DFT results

ScSn in Cmcm
functional: DFT (LDA)
volume: 22 Å³ per atom

BaIrGa<sub>2</sub> in R-3m
functional: PET-OMat-S (machine-learned potential)
volume: 24 Å³ per atom

Sr<sub>2</sub>BiH<sub>2</sub> in I4/mmm
functional: MACE-MPA-0 (machine-learned potential)
volume: 24 Å³ per atom

vacancy-ordered double perovskite Cs<sub>2</sub>PbCl<sub>6</sub> in Fm-3m
functional: DFT-PBEsol
volume: 31 Å³ per atom
experiment: volume 31.38 Å³/atom (diffraction)

Pd<sub>4</sub>Ag in R-3m
functional: AM05
volume: 15 Å³ per atom

AlB2-type MgB2 in P6/mmm
functional: DFT-PBEsol
volume: 9 Å³ per atom
experiment: volume 9.68 Å³/atom (diffraction)

Y<sub>4</sub>Bi<sub>3</sub>Sb in Cmmm
functional: r2SCAN+SOC
volume: 31 Å³ per atom

Rh5Pd in P4/mmm
functional: rSCAN
volume: 14 Å³ per atom

Ti<sub>4</sub>RhAu<sub>7</sub> in C2/m
functional: DFT-r2SCAN
volume: 17 Å³ per atom

ZrGeSb in P4/nmm
functional: HISS
volume: 21 Å³ per atom

Ag5In in P-62m
functional: r2SCAN+rVV10
volume: 18 Å³ per atom

beta-PbO<sub>2</sub>, ε<sub>biax</sub> = +1.5% in the (110) plane
functional: DFT-r2SCAN
volume: 14 Å³ per atom
experiment: unstrained PbO2 (P42/mnm): volume 13.88 Å³/atom (diffraction)